{"formula": "FeYSr2O6", "sg": "Fm-3m", "xc": "vdW-DF2", "energy of formation [eV per atom]": -2.84}
{"formula": "Pt5Co6Ir", "sg": "Cmmm", "xc": "SevenNet-l3i5 (machine-learned potential)", "lowest optical phonon at the zone centre (negative if imaginary) [cm⁻¹]": 32.34}
{"formula": "Ga2TeSe", "sg": "Ima2", "case": "(001) plane strained biaxially by +1.5%", "xc": "evGW0@r2SCAN", "calculated band gap [eV]": 0.71, "observed": "GaTe0.5Se0.5 (alloy, monoclinic, C2/m): band gap 1.8 eV (nanostructure, photoluminescence)"}
{"formula": "AlInPAs", "sg": "P3m1", "case": "uniaxial strain ε = +1.5% along [1-100]", "xc": "r2SCAN+D3(BJ)", "volume [Å³ per atom]": 24.0}
{"formula": "Al5FeHf", "sg": "P4/mmm", "xc": "WC", "calculated band gap [eV]": 0.00}
{"formula": "SmKSe2", "sg": "R-3m", "xc": "PBEsol", "net moment [μB per atom]": 1.25}
{"formula": "C48H26N20", "sg": "P-1", "xc": "HSE06+D3(BJ)", "remark": "doubtful: the gap is so narrow that the bands may be crossed or inverted", "calculated band gap [eV]": 0.11}
{"formula": "C5Cl3MnO5Sn", "sg": "P21/c", "case": "+2% biaxial strain in the (001) plane, other dimensions held", "xc": "r2SCAN+rVV10", "remark": "doubtful", "hole mass (harmonic mean over directions) [m_e]": 9.044}
{"formula": "nitrogen", "sg": "Cmcm", "case": "pressurized to 4.5 GPa", "xc": "r2SCAN+D3(BJ)", "mean electron mass [electron masses]": 1.44}
{"formula": "PdCo", "sg": "R-3m", "case": "pressurized to 3 GPa", "xc": "SevenNet-l3i5 (machine-learned potential)", "volume [Å³ per atom]": 13.3}
{"formula": "CoU2S5", "sg": "C2/c", "xc": "LDA", "density of states within about 0.4 eV of the Fermi level [states/eV per atom]": 1.550, "spin polarisation near the Fermi level [%]": 53.99, "largest spin moment on one atom [μB]": 1.576}
{"formula": "Ag5FI4", "sg": "I4/mmm", "xc": "GFN1-xTB (tight binding)", "calculated band gap [eV]": 0.94}